{"compound": "trigonal NbMoN2", "space_group": "P3m1", "system": "at 12 GPa", "method": "PBEsol", "lattice constant a [Å]": 3.012, "cell length c [Å]": 5.968, "D_calc [g/cm³]": 7.682, "mean nearest-neighbour distance [Å]": 1.933, "distance from nitrogen to the closest atom in its first coordination shell [Å]": 1.912, "distance from N to its farthest first-shell neighbor [Å]": 2.045}
{"compound": "monoclinic Al3As2Sb", "space_group": "Cm", "system": "+1% biaxial strain parallel to (001)", "method": "r²SCAN", "lattice constant a [Å]": 13.82, "b [Å]": 4.177, "cell length c [Å]": 11.60, "D_calc [g/cm³]": 3.865, "mean nearest-neighbour distance [Å]": 2.502, "distance from antimony to the closest atom in its first coordination shell [Å]": 2.635}
{"compound": "orthorhombic PtNi5", "space_group": "Cmmm", "system": "under uniaxial strain of +2% in the [001] direction", "method": "PBE", "lattice constant a [Å]": 3.595, "b [Å]": 10.70, "cell length c [Å]": 3.690, "D_calc [g/cm³]": 11.43, "mean nearest-neighbour distance [Å]": 2.500, "distance from nickel to the closest atom in its first coordination shell [Å]": 2.461}
{"compound": "LuLaRu6Si4", "space_group": "P6/mmm", "system": "-1% biaxial strain in the (0001) plane", "method": "r²SCAN", "lattice constant a [Å]": 5.518, "cell length c [Å]": 7.290, "D_calc [g/cm³]": 8.921, "mean nearest-neighbour distance [Å]": 2.539, "distance from silicon to the closest atom in its first coordination shell [Å]": 2.403, "distance from Si to its farthest first-shell neighbor [Å]": 2.438}
{"compound": "hexagonal Sc2CuS3Se", "space_group": "P-6m2", "method": "PBE+D3(BJ)", "lattice constant a [Å]": 3.747, "cell length c [Å]": 12.03, "D_calc [g/cm³]": 3.731, "mean nearest-neighbour distance [Å]": 2.432, "distance from sulfur to the closest atom in its first coordination shell [Å]": 2.164, "distance from S to its farthest first-shell neighbor [Å]": 2.469}
{"compound": "Hf3ZrS8", "space_group": "C2/m", "system": "+1% uniaxial strain along [001]", "method": "PBE+D3(BJ)", "lattice constant a [Å]": 23.81, "b [Å]": 3.602, "cell length c [Å]": 6.308, "D_calc [g/cm³]": 5.625, "mean nearest-neighbour distance [Å]": 2.539, "distance from hafnium to the closest atom in its first coordination shell [Å]": 2.536}
{"compound": "MgZn3O4", "space_group": "I-42m", "method": "PBEsol", "lattice constant a [Å]": 4.554, "cell length c [Å]": 9.104, "D_calc [g/cm³]": 5.003, "mean nearest-neighbour distance [Å]": 1.969, "distance from magnesium to the closest atom in its first coordination shell [Å]": 1.965, "distance from Mg to its farthest first-shell neighbor [Å]": 1.965}
{"compound": "monoclinic HfS3", "space_group": "P21/m", "system": "+1.5% biaxial strain parallel to (001)", "measured": "HfS3 (monoclinic ZrSe3-type, P21/m): a = 5.114, b = 3.608, c = 8.974 Å (powder XRD, on the paper's own axes); unstrained HfS3 (P21/m): density = 5.7 g/cm³", "method": "PBE+D3(BJ)", "lattice constant a [Å]": 5.121, "b [Å]": 3.626, "cell length c [Å]": 8.802, "D_calc [g/cm³]": 5.625, "mean nearest-neighbour distance [Å]": 2.335, "distance from sulfur to the closest atom in its first coordination shell [Å]": 2.085}